Computed values

With DFT (r2SCAN), we obtain for rhombohedral Li2Ni2O3 in R-3m a mass density of 5.03 g cm⁻³, a signed distance to the hull of all other phases (positive above) of 29 meV/atom and a cohesive energy of 4.50 eV/atom.
With DFT (PBEsol), we obtain for cubic BaNiAs in P213 a mass density of 6.68 g cm⁻³ and a DOS at the Fermi level of 0.47 per eV per atom.
With our DFT code (PBEsol), we obtain for Si: silicon with 1 N and 2 Si added, structure d5971b an energy relative to the starting structure of -0.13 eV.
With DFT (r2SCAN), we obtain for cubic LuMg3 in I-43m an E_f of 0.02 eV/atom.
With hybrid DFT (HSE06), we obtain for inverse perovskite lithium barium hydride a calculated electronic band gap of 3.26 eV.
Calculations on the H3CO–Si(μ-NH)Si–OCH3 dimer structure strained by −1% with VASP (PBE, half hole) yield an O 1s XPS peak shift of -0.01 eV and a Si 2p CLS (right atom) of 1.36 eV.
Calculations on BP with 10^19.1 beryllium dopant atoms per cubic centimetre, synthesized at 1100 °C with the anion share set to 0.45 with VASP (PBEsol with hybrid band edges) (remark: in holes, at the solubility limit) yield a log10 of the doping limit in cm⁻³ of 18.71.
With hybrid DFT (HSE06), we obtain for trigonal TmCuTe2 in P3m1 (remark: 4f levels left out) a calculated lowest direct bandgap of 2.14 eV.
Calculations on rhombohedral KCa2CuCl6 in R3 with rev-vdW-DF2 yield an E_f of -2.05 eV/atom.
Calculations on the (01-13) surface of Li2Lu2Cu2P3 in P-3m1 with DFT (r2SCAN) yield a vacuum work function of 3.31 eV.
Calculations on CsBi2F7 in Pmmn (no spin) with DFT (r2SCAN) yield an average volume per atom of 19.2 Å^3/atom.
Calculations on a (001) slab of tetragonal LaIr2Al2 in P4/nmm with DFT (PBE) yield an E_surf of 1.41 J/m².
With DFT (r2SCAN), we obtain for orthorhombic La3Ir2Cu2Zn4 in Immm an E_f of -0.46 eV/atom.
Calculations on hexagonal NdNiIn in P-62m with DFT (r2SCAN) yield an average volume per atom of 21.4 Å^3/atom.
Calculations on 1T-platinum disulfide in P-3m1 with hybrid DFT (HSE06) yield a calculated electronic band gap of 1.35 eV. Measurements on PtS2 (P-3m1) find a band gap of 0.7 eV (powder, quoted from Hulliger).
Calculations on Dy-124 (Ba2DyCu4O8) with DFT (r2SCAN) yield a mass density of 6.76 g cm⁻³, a signed distance to the hull of all other phases (positive above) of -9 meV/atom and a DOS at the Fermi level of 0.15 per eV per atom.